Computed values

With Tersoff (force field), we obtain for ordered Ge₀.₁Si₀.₉ (space group R3m) a modulus of rigidity (Hill average) of 52.66 GPa, an isotropic Young's modulus in the Voigt–Reuss–Hill (VRH) scheme of 133.4 GPa, a second-order elastic constant C11 of 176.5 GPa, a second-order elastic constant C12 of 60.71 GPa, a second-order elastic constant C13 of 49.28 GPa and a second-order elastic constant C33 of 187.1 GPa.
Calculations on HfSiO₄ (space group F-43m) with DFT (PBE) yield a modulus of rigidity (Hill average) of 21.93 GPa, an isotropic Young's modulus in the Voigt–Reuss–Hill (VRH) scheme of 61.57 GPa, a polycrystalline Poisson's ratio ν (Hill average) of 0.404, a longitudinal wave velocity of the polycrystalline aggregate of 6.518 km/s and a transverse elastic wave velocity in the polycrystal of 2.621 km/s. Experiment gives HfSiO4 (I41/amd) a Young's modulus of 297 GPa (powder, nanoindentation).
With MACE-MPA-0 (machine-learned potential), we obtain for Sn3C2Ge (space group Imm2) a modulus of rigidity (Hill average) of 34.88 GPa, an isotropic Young's modulus in the Voigt–Reuss–Hill (VRH) scheme of 92.91 GPa, a polycrystalline Poisson's ratio ν (Hill average) of 0.332, a hardness (Vickers, empirical estimate) of 5.268 GPa, a longitudinal wave velocity of the polycrystalline aggregate of 4.704 km/s and a transverse elastic wave velocity in the polycrystal of 2.361 km/s.
With SevenNet-0+D3(BJ) (machine-learned potential), we obtain for Cu₂Nb₄O₁₁ (space group C2/m) a modulus of rigidity (Hill average) of 13.94 GPa, an isotropic Young's modulus in the Voigt–Reuss–Hill (VRH) scheme of 39.40 GPa, a polycrystalline Poisson's ratio ν (Hill average) of 0.413, a longitudinal wave velocity of the polycrystalline aggregate of 4.492 km/s, a transverse elastic wave velocity in the polycrystal of 1.727 km/s and a Debye temperature from elastic constants of 241.4 K.
With GFN1-xTB (tight binding), we obtain for ordered GaP₀.₅As₀.₅ (space group P3m1) (on the lattice of In2PAs) a modulus of rigidity (Hill average) of 26.15 GPa, an isotropic Young's modulus in the Voigt–Reuss–Hill (VRH) scheme of 59.69 GPa, a second-order elastic constant C11 of 65.90 GPa, a second-order elastic constant C12 of 12.23 GPa, a second-order elastic constant C13 of 6.73 GPa and a second-order elastic constant C33 of 66.67 GPa.
With r2SCAN meta-GGA, we obtain for ordered Zn₀.₂₅Cd₀.₇₅Se (space group P-43m) a modulus of rigidity (Hill average) of 18.29 GPa, an isotropic Young's modulus in the Voigt–Reuss–Hill (VRH) scheme of 49.40 GPa, a second-order elastic constant C11 of 69.36 GPa, a second-order elastic constant C12 of 47.86 GPa and a second-order elastic constant C44 of 26.11 GPa.
Calculations on α-Al₂O₃ (space group R-3c) with PET-MAD-S 1.6 (machine-learned potential) yield a modulus of rigidity (Hill average) of 157.2 GPa, an isotropic Young's modulus in the Voigt–Reuss–Hill (VRH) scheme of 386.7 GPa, a second-order elastic constant C11 of 474.0 GPa, a second-order elastic constant C12 of 150.4 GPa, a second-order elastic constant C13 of 106.2 GPa and a second-order elastic constant C33 of 475.2 GPa. Measurements on it find a shear modulus of 150 GPa (α, long fibre, about 10 um diameter), a Young's modulus of 380 GPa (corundum, synthetic), a C11 of 497.6 GPa (sapphire, single crystal), a C12 of 163 GPa (sapphire, single crystal), a C13 of 116 GPa (corundum, 298 K) and a C33 of 498 GPa (trigonal, single crystal, 298 K, adiabatic).
Calculations on ordered AlP₀.₂₅As₀.₇₅ (space group R3m) with PET-MAD-S 1.6 (machine-learned potential) yield a modulus of rigidity (Hill average) of 41.22 GPa, an isotropic Young's modulus in the Voigt–Reuss–Hill (VRH) scheme of 103.5 GPa, a second-order elastic constant C11 of 133.8 GPa, a second-order elastic constant C12 of 43.19 GPa, a second-order elastic constant C13 of 34.35 GPa and a second-order elastic constant C33 of 143.1 GPa.
With DFT (PBE), we obtain for PbSrTi2O6 (space group Pmm2) a modulus of rigidity (Hill average) of 39.60 GPa, an isotropic Young's modulus in the Voigt–Reuss–Hill (VRH) scheme of 97.11 GPa, a polycrystalline Poisson's ratio ν (Hill average) of 0.226, a longitudinal wave velocity of the polycrystalline aggregate of 4.388 km/s and a transverse elastic wave velocity in the polycrystal of 2.611 km/s.
Calculations on PbGe₂C₃ (space group P3m1) with PET-OMat-S (machine-learned potential) yield a modulus of rigidity (Hill average) of 94.82 GPa, an isotropic Young's modulus in the Voigt–Reuss–Hill (VRH) scheme of 229.1 GPa, a second-order elastic constant C11 of 266.7 GPa, a second-order elastic constant C12 of 61.19 GPa, a second-order elastic constant C13 of 53.92 GPa and a second-order elastic constant C33 of 308.2 GPa.
With PET-OMat-S (machine-learned potential), we obtain for VNiGeSi (space group Pmn2₁) a modulus of rigidity (Hill average) of 42.51 GPa and an isotropic Young's modulus in the Voigt–Reuss–Hill (VRH) scheme of 116.8 GPa.
Calculations on Ga₂AlAs₂Sb (space group P3m1) with DFT (PBEsol) yield a modulus of rigidity (Hill average) of 35.49 GPa, an isotropic Young's modulus in the Voigt–Reuss–Hill (VRH) scheme of 89.43 GPa, a second-order elastic constant C11 of 114.4 GPa, a second-order elastic constant C12 of 39.99 GPa, a second-order elastic constant C13 of 31.00 GPa and a second-order elastic constant C33 of 125.5 GPa.
With DFT (PBEsol), we obtain for zinc-blende AlAs (space group F-43m) a modulus of rigidity (Hill average) of 39.21 GPa, an isotropic Young's modulus in the Voigt–Reuss–Hill (VRH) scheme of 99.62 GPa, a relative energy E_rel (reference: Pa-3 structure) of -122.3 meV per atom, a polycrystalline Poisson's ratio ν (Hill average) of 0.270 and a hardness (Vickers, empirical estimate) of 5.921 GPa. Measurements on it find a shear modulus of 42.4 GPa, a Young's modulus of 116 GPa, a Poisson's ratio of 0.26 (zincblende) and a Knoop hardness of 505 kgf/mm² (zincblende, 300 K).
With PET-OMat-S (machine-learned potential), we obtain for TiWCo₃Ni₃ (space group Pmm2) a modulus of rigidity (Hill average) of 112.5 GPa, an isotropic Young's modulus in the Voigt–Reuss–Hill (VRH) scheme of 288.0 GPa, a polycrystalline Poisson's ratio ν (Hill average) of 0.280, a longitudinal wave velocity of the polycrystalline aggregate of 5.945 km/s, a transverse elastic wave velocity in the polycrystal of 3.288 km/s and a Debye temperature from elastic constants of 481.0 K.
Calculations on zincblende Sn₀.₅Ge₀.₅ with DFT (PBEsol) yield a modulus of rigidity (Hill average) of 29.74 GPa, an isotropic Young's modulus in the Voigt–Reuss–Hill (VRH) scheme of 75.03 GPa, a relative energy E_rel (reference: Pmma structure) of -31.81 meV per atom, a polycrystalline Poisson's ratio ν (Hill average) of 0.262, a hardness (Vickers, empirical estimate) of 4.490 GPa and a longitudinal wave velocity of the polycrystalline aggregate of 4.086 km/s.
Calculations on MoNbCo₆ (space group P4/mmm) with SevenNet-l3i5 (machine-learned potential) yield a modulus of rigidity (Hill average) of 84.24 GPa, an isotropic Young's modulus in the Voigt–Reuss–Hill (VRH) scheme of 226.1 GPa, a second-order elastic constant C11 of 317.4 GPa, a second-order elastic constant C12 of 204.1 GPa, a second-order elastic constant C13 of 196.4 GPa and a second-order elastic constant C33 of 315.9 GPa.
With PET-OMat-S (machine-learned potential), we obtain for CoAgCu₄ (space group Cm) a modulus of rigidity (Hill average) of 42.28 GPa, an isotropic Young's modulus in the Voigt–Reuss–Hill (VRH) scheme of 114.7 GPa, a polycrystalline Poisson's ratio ν (Hill average) of 0.356, a longitudinal wave velocity of the polycrystalline aggregate of 4.541 km/s, a transverse elastic wave velocity in the polycrystal of 2.146 km/s and a Debye temperature from elastic constants of 308.2 K.
Calculations on Bi₄Se₃ (space group R-3m) with r2SCAN meta-GGA yield a modulus of rigidity (Hill average) of 15.41 GPa, an isotropic Young's modulus in the Voigt–Reuss–Hill (VRH) scheme of 39.33 GPa, a second-order elastic constant C11 of 73.26 GPa, a second-order elastic constant C12 of 25.54 GPa, a second-order elastic constant C13 of 20.97 GPa and a second-order elastic constant C33 of 24.95 GPa.
Calculations on Mn5Sn3 (space group P63/mcm) with PET-OMat-S (machine-learned potential) yield a modulus of rigidity (Hill average) of 29.81 GPa, an isotropic Young's modulus in the Voigt–Reuss–Hill (VRH) scheme of 76.90 GPa, a second-order elastic constant C11 of 107.9 GPa, a second-order elastic constant C12 of 48.09 GPa, a second-order elastic constant C13 of 27.69 GPa and a second-order elastic constant C33 of 126.3 GPa.
With AM05, we obtain for zinc-blende SiGe (space group F-43m) a modulus of rigidity (Hill average) of 57.67 GPa, an isotropic Young's modulus in the Voigt–Reuss–Hill (VRH) scheme of 139.5 GPa, a second-order elastic constant C11 of 137.8 GPa, a second-order elastic constant C12 of 51.21 GPa and a second-order elastic constant C44 of 69.89 GPa.
With PET-OMAD-S (machine-learned potential), we obtain for TaWAs₄ (space group Cmmm) a modulus of rigidity (Hill average) of 77.45 GPa and an isotropic Young's modulus in the Voigt–Reuss–Hill (VRH) scheme of 198.4 GPa.
With r2SCAN meta-GGA, we obtain for LaTaO₄ (space group P2/c) a modulus of rigidity (Hill average) of 63.15 GPa, an isotropic Young's modulus in the Voigt–Reuss–Hill (VRH) scheme of 165.7 GPa, a polycrystalline Poisson's ratio ν (Hill average) of 0.312, a longitudinal wave velocity of the polycrystalline aggregate of 5.477 km/s and a transverse elastic wave velocity in the polycrystal of 2.865 km/s.
With EAM (force field), we obtain for TiTaMo2 (space group Pmmm) a modulus of rigidity (Hill average) of 85.22 GPa, an isotropic Young's modulus in the Voigt–Reuss–Hill (VRH) scheme of 224.2 GPa, a polycrystalline Poisson's ratio ν (Hill average) of 0.315, a longitudinal wave velocity of the polycrystalline aggregate of 5.470 km/s, a transverse elastic wave velocity in the polycrystal of 2.842 km/s and a Debye temperature from elastic constants of 371.6 K.
Calculations on CaBaZr2O6 (space group P4mm) with rigid-ion Morse (force field) (remark: doubtful) yield a modulus of rigidity (Hill average) of 97.54 GPa, an isotropic Young's modulus in the Voigt–Reuss–Hill (VRH) scheme of 248.4 GPa, a second-order elastic constant C11 of 398.0 GPa, a second-order elastic constant C12 of 77.36 GPa, a second-order elastic constant C13 of 72.56 GPa and a second-order elastic constant C33 of 400.8 GPa.
Calculations on trigonal Se with PBE+D3(BJ) yield a modulus of rigidity (Hill average) of 20.17 GPa, an isotropic Young's modulus in the Voigt–Reuss–Hill (VRH) scheme of 49.25 GPa, a second-order elastic constant C11 of 38.73 GPa, a second-order elastic constant C12 of 9.97 GPa and a second-order elastic constant C13 of 28.32 GPa. As measured, it has a shear modulus of 9 GPa, a Young's modulus of 23.4 GPa (hexagonal, isotropic average from single-crystal elastic constants, ultrasonics), a C11 of 19.8 GPa (single crystal), a C12 of 7.1 GPa (hexagonal, single crystal, 300 K) and a C13 of 26.2 GPa (hexagonal, single crystal, 300 K).
With MACE-MPA-0 (machine-learned potential), we obtain for GaAl₂N₂As (space group Imm2) a modulus of rigidity (Hill average) of 56.81 GPa and an isotropic Young's modulus in the Voigt–Reuss–Hill (VRH) scheme of 147.0 GPa.
With PET-MAD-S 1.6 (machine-learned potential), we obtain for B1 AlN a modulus of rigidity (Hill average) of 202.0 GPa, an isotropic Young's modulus in the Voigt–Reuss–Hill (VRH) scheme of 468.8 GPa, a second-order elastic constant C11 of 388.4 GPa, a second-order elastic constant C12 of 150.7 GPa and a second-order elastic constant C44 of 288.3 GPa. In experiments on AlN (P63mc), the shear modulus is 131 GPa (ceramic, average over several tests, plate impact tests) and the Young's modulus is 340 GPa (98% AlN ceramic).
Calculations on Ba₂ZrSnO₆ (space group P4/mmm) with DFT (PBE) yield a modulus of rigidity (Hill average) of 89.93 GPa, an isotropic Young's modulus in the Voigt–Reuss–Hill (VRH) scheme of 223.0 GPa, a second-order elastic constant C11 of 269.9 GPa, a second-order elastic constant C12 of 77.41 GPa and a second-order elastic constant C13 of 79.29 GPa.
With MACE-MPA-0+D3(BJ) (machine-learned potential), we obtain for ordered Cd₀.₂₅Zn₀.₇₅Se (space group P-43m) a modulus of rigidity (Hill average) of 21.11 GPa, an isotropic Young's modulus in the Voigt–Reuss–Hill (VRH) scheme of 56.57 GPa, a second-order elastic constant C11 of 74.54 GPa, a second-order elastic constant C12 of 50.94 GPa and a second-order elastic constant C44 of 31.16 GPa.
Calculations on Mg3Sb2 (space group P-3m1) with PET-OMat-S (machine-learned potential) yield a modulus of rigidity (Hill average) of 14.48 GPa, an isotropic Young's modulus in the Voigt–Reuss–Hill (VRH) scheme of 38.99 GPa, a second-order elastic constant C11 of 68.42 GPa, a second-order elastic constant C12 of 38.18 GPa, a second-order elastic constant C13 of 25.01 GPa and a second-order elastic constant C33 of 67.41 GPa. When Mg3Sb2 (P-3m1) is measured, the shear modulus is 15.7 GPa (resonant ultrasound spectroscopy) and the Young's modulus is 41 GPa (approximate value).
With GFN1-xTB (tight binding), we obtain for BP (space group P-6m2) a modulus of rigidity (Hill average) of 37.37 GPa, an isotropic Young's modulus in the Voigt–Reuss–Hill (VRH) scheme of 96.24 GPa, a second-order elastic constant C11 of 411.7 GPa, a second-order elastic constant C12 of 155.6 GPa and a second-order elastic constant C13 of 2.34 GPa. Experiment gives BP (F-43m) a shear modulus of 136 GPa and a Young's modulus of 324 GPa.
With DFT-LDA, we obtain for BC8 Si a modulus of rigidity (Hill average) of 67.75 GPa, an isotropic Young's modulus in the Voigt–Reuss–Hill (VRH) scheme of 163.7 GPa, an energy relative to the diamond cubic phase of 135.4 meV per atom, a polycrystalline Poisson's ratio ν (Hill average) of 0.208, a hardness (Vickers, empirical estimate) of 10.23 GPa and a longitudinal wave velocity of the polycrystalline aggregate of 8.341 km/s. Experimentally, Si (Fd-3m) has a shear modulus of 68.1 GPa (Voigt average of single-crystal constants), a Poisson's ratio of 0.23 (substrate, approximate), a Vickers hardness of 12 GPa and a longitudinal speed of sound of 8490 m/s, or 8.49 km/s (typical value). Experimentally, Si (diamond cubic, Fd-3m) has a Young's modulus of 179 GPa (298 K).